Computed values

LaCuAuGe₂ [I-4m2]
functional: HSE06
remark: doubtful: it includes the strain energy of another functional's geometry
formation energy per atom: -0.65 eV atom⁻¹

GaAl₃N₃As [Cm]
functional: GGA-PBEsol
density of states within about 0.2 eV of the Fermi energy: 0.096 states/eV per atom

Ba₂Co₂Zn [R-3m]
functional: SevenNet-0 (machine-learned potential)
remark: doubtful: it relaxed to a cell whose proportions differ from the given one's by over 8%
stiffness matrix element C11: 54.78 GPa
stiffness matrix element C12: 37.75 GPa
stiffness matrix element C13: 0.52 GPa
stiffness matrix element C33: 10.24 GPa
stiffness matrix element C44: 0.02 GPa

CaAgZnAl2 [Imm2]
functional: BLYP
remark: doubtful: it includes the strain energy of another functional's geometry
formation energy per atom: -0.31 eV atom⁻¹

NaInTiF₆ [P312]
functional: PET-MAD-S 1.6 (machine-learned potential)
stiffness matrix element C44: 9.56 GPa
Poisson's ratio (Hill): 0.367
polycrystalline longitudinal sound velocity: 3.382 km/s
v_t (polycrystal): 1.551 km/s
elastic-constant Debye temperature T_D: 202.0 K

HfTiAuCu [P4mm]
functional: r²SCAN
density of states within about 0.4 eV of the Fermi energy: 0.521 states/eV per atom

Co₅Li [P4/mmm]
functional: GGA-PBEsol
V/N: 10.8 Å3/atom

tetradymite-type Bi₂Se₂Te, ε_biax = -1.5% in the (0001) plane
functional: DD-r2SCANH
theoretical min. direct gap: 1.301 eV
expt.: unstrained Bi2Se2Te (alloy, R-3m): band gap = 0.25 eV (ARPES at 10-80 K)

SrTlO₆I [P312]
functional: AK13
remark: doubtful
hole conductivity effective mass (directional harmonic mean): 7.944 mₑ

La₂RuCu₃ [R-3m]
functional: SCAN
density of states within about 0.2 eV of the Fermi energy: 0.571 states/eV per atom

ScZrSnC [P-6m2]
functional: PET-OMAD-S (machine-learned potential)
Voigt–Reuss–Hill shear modulus: 66.90 GPa
Hill-averaged Young's modulus: 165.2 GPa
stiffness matrix element C11: 195.6 GPa
stiffness matrix element C12: 64.49 GPa
stiffness matrix element C13: 52.32 GPa
stiffness matrix element C33: 205.2 GPa

Zn3In3AsP2Te3 [Cm]
functional: HISS
incompressibility: 61 GPa